Computed values

According to PBEsol, Na2Li (I4/mcm, tetragonal) has a ρ of 0.923 g/cm3, a ⟨dNN⟩ of 3.258 angstrom, a unit-cell edge length a of 7.798 angstrom, a unit-cell parameter c of 6.262 angstrom and a mean distance d_avg of the 10 nearest atoms from the Li site of 3.284 angstrom.
At the WC level, ordered PbSe0.75S0.25 (Pm-3m, cubic) (remark: doubtful: it includes the strain energy of another functional's geometry) shows an enthalpy of mixing ΔH_mix from the Fm-3m end members PbSe and PbS of 9.564 meV atom⁻¹.
At the PBEsol level, GaAl2As3 (I-4m2, tetragonal) shows a unit-cell edge length a of 4.019 angstrom, a unit-cell parameter c of 16.99 angstrom, a ρ of 4.218 g/cm3 and a ⟨dNN⟩ of 2.458 angstrom.
At the rev-vdW-DF2 level, Nb2InC MAX phase shows a N(E) within ~0.2 eV of EF of 0.440 states/eV per atom.
At the LDA level, AuCu3-type YIn3 (Pm-3m, cubic) ((001) in-plane biaxial strain of -3%) (remark: doubtful) shows an avg. Fermi velocity vF of 6.829 10⁵ m/s.
According to LDA, HfSiO (P4/nmm, tetragonal) has a N(E) within ~0.2 eV of EF of 0.181 states/eV per atom.
According to r2SCAN, fcc Pd has a ρ(300 K) of 9.7 micro-ohm cm. In the lab, Pd (Fm-3m) shows a resistivity of 10.8 μΩ cm (fcc, 273 K).
According to PET-OMAD-S (machine-learned potential), antifluorite Mg2Sn (pressure: 0.5 GPa) has a G_Hill of 22.07 GPa, a modulus of elasticity (Hill average) of 57.02 GPa, a c11 of 69.98 GPa, a c12 of 33.38 GPa, a c44 of 25.02 GPa and a Poisson's ratio (Hill) of 0.291. When Mg2Sn (Fm-3m) at ambient pressure is measured, the shear modulus is 34.2 GPa (Voigt average from measured stiffnesses), the C11 is 82.4 GPa (300 K), the C12 is 20.8 GPa (sound velocities) and the C44 is 36.6 GPa.